Simulation summary

According to r²SCAN, ZnTeO4 [P2/c] (at 4 GPa) has a volume per atom of 10.9 Å³ per atom.

According to r²SCAN, ZnTiIrGa [F-43m] has a volume per atom of 14.4 Å³ per atom.

At the MS0 level, zinc-blende MgSe [F-43m] shows a volume per atom of 26.4 Å³ per atom.

At the PBEsol level, IrPdIn [C2/m] shows a volume per atom of 15.9 Å³ per atom.

According to B1WC, molybdenum dinitride [P-6m2] (-2% biaxial strain in the (0001) plane) has a volume per atom of 8.9 Å³ per atom.

At the PBEsol level, copper metavanadate [P-1] (-1% uniaxial strain along [001]) shows a volume per atom of 12.6 Å³ per atom.

At the SevenNet-0 (machine-learned potential) level, CuGePTe [R3m] shows a volume per atom of 23.6 Å³ per atom.

According to r²SCAN, Pd2Ga2Ge [P-3m1] has a volume per atom of 16.5 Å³ per atom.

According to rigid-ion Morse (force field), SrCaO2 [P4/mmm] (at 4 GPa) has a volume per atom of 14.7 Å³ per atom.

At the r²SCAN level, BeZn2CdSeTe3 [Pm] (at 2 GPa) shows a volume per atom of 26.1 Å³ per atom.

At the r²SCAN level, ScMoN3 [Ama2] shows a volume per atom of 13.1 Å³ per atom.

According to rVV10, selenium dioxide [Pmc21] (+3% uniaxial strain along [010]) (remark: doubtful: it relaxed to a cell whose proportions differ from the given one's by over 8%) has a volume per atom of 14.7 Å³ per atom. As measured, unstrained SeO2 (P42/mbc) has a volume of 14.58 Å³/atom (139 K, diffraction).

According to r²SCAN+D3(BJ), silicon tetrafluoride [I-43m] (at 6 GPa) has a volume per atom of 11.7 Å³ per atom. Experimentally, SiF4 (I-43m) at ambient pressure has a volume of 15.83 Å³/atom (diffraction).

At the r²SCAN level, Ba2SrCa [Imm2] shows a volume per atom of 56.1 Å³ per atom.

According to HSE06, hcp Au [P63/mmc] (-1% uniaxial strain along [11-20]) has a volume per atom of 17.7 Å³ per atom. When unstrained Au (P63/mmc) is measured, the volume is 17.77 Å³/atom (diffraction).

According to GFN1-xTB (tight binding), GaAl2BAs4 [P3m1] has a volume per atom of 20.0 Å³ per atom.

According to SOGGA, Au3Cu [Pm-3m] has a volume per atom of 15.4 Å³ per atom. When Au3Cu (Pm-3m) is measured, the volume is 15.76 Å³/atom (diffraction).

According to PBEsol, ordered Ga0.4Al0.6N [R3m] has a volume per atom of 10.8 Å³ per atom.

At the rev-vdW-DF2 level, Sr3PdAs4 [Immm] shows a volume per atom of 27.1 Å³ per atom.

At the HSE06 level, Sr2ZnO3 [Pnma] shows a volume per atom of 14.6 Å³ per atom.

At the r²SCAN+D3(BJ) level, MgPb2I6 [C2/m] (-3% uniaxial strain along [010]) shows a volume per atom of 40.1 Å³ per atom.

According to vdW-DF3-opt2, irarsite (IrAsS) [P213] has a volume per atom of 16.5 Å³ per atom.

According to PBEsol, YBS3 [C2/m] (+1.5% biaxial strain in the (001) plane) has a volume per atom of 17.8 Å³ per atom.

According to rev-vdW-DF2, Ti2W2Co2CuPt [Fmmm] has a volume per atom of 13.7 Å³ per atom.

According to BEEF-vdW, ordered BaZn2Al0.5Ga0.5Sn [Amm2] has a volume per atom of 25.2 Å³ per atom.

According to PET-MAD-S 1.6 (machine-learned potential), cubic hafnium(IV) nitride has a volume per atom of 10.8 Å³ per atom. In the lab, it shows a volume of 10.75 Å³/atom (diffraction).

According to r²SCAN, LaMn2Si2 [I4/mmm] (remark: doubtful) has a volume per atom of 17.4 Å³ per atom. As measured, it has a volume of 17.96 Å³/atom (diffraction).

According to PET-OMat-S+D3(BJ) (machine-learned potential), ordered Ga0.8Al0.2P0.2As0.8 [R3m] (-1.5% biaxial strain in the (0001) plane) has a volume per atom of 21.9 Å³ per atom.

At the r²SCAN level, In6As2PSb3 [C2/m] shows a volume per atom of 25.2 Å³ per atom.

According to PBEsol, HfZrMoCo [P4mm] has a volume per atom of 16.6 Å³ per atom.

At the r²SCAN level, RbKMgH4 [I4mm] (at 20 GPa) shows a volume per atom of 11.1 Å³ per atom.

According to PET-MAD-S 1.6+D3(BJ) (machine-learned potential), InClBr2 [P1] has a volume per atom of 29.7 Å³ per atom.